Calculated properties

WCl$_4$ in No. 12 | AM05 | calculated band gap: 0.42 eV
Ba3Bi2TeO9 in P-3c1 | DFT (PBEsol) | unit-cell parameter a: 6.188 angstrom | c-axis lattice parameter: 14.700 angstrom [experimental value: a = 6.183, c = 14.864 Å (diffraction)]
C15 Al$_2$Ca in No. 227 | LAK | B$_0$: 66 GPa [experimental value: bulk modulus = 47 GPa]
TiCl$_4$ in No. 14 | MS2 | unit-cell parameter a: 10.187 angstrom | length of lattice vector b: 6.817 angstrom | c-axis lattice parameter: 10.212 angstrom | unit cell parameter beta: 102.33 deg
L12 Al$_3$Li | r2SCAN0 | cell volume per atom: 16.0 Å³/atom
kyawthuite (BiSbO$_4$) | PBE+D3 | ε(0): 22.9 [experimental value: static permittivity = 19.3 (powder, microwave dielectric measurement)]
FeGe$_2$ in No. 140 | optB88-vdW | spin contribution to the Fe magnetic moment: 1.41 μ_B [experimental value: ordered moment = 1 μB (for Fe, 4.2 K, approximate)]
YCsTe$_3$O$_8$ in No. 148 | HSEsol | calculated band gap: 4.63 eV
LuPd3 in Pm-3m | AM05 | enthalpy of formation: -0.87 eV/atom
SnCaO$_3$ in No. 62 | r2SCANh | cell volume per atom: 12.3 Å³/atom [experimental value: volume = 12.42 Å³/atom (diffraction)]
Pd2Al in Pnma | PBE+D3 | cell volume per atom: 14.1 Å³/atom
CuBaSF in No. 129 | HSEsol | unit-cell parameter a: 4.061 angstrom | c-axis lattice parameter: 8.938 angstrom [experimental value: a = 4.123, c = 9.033 Å]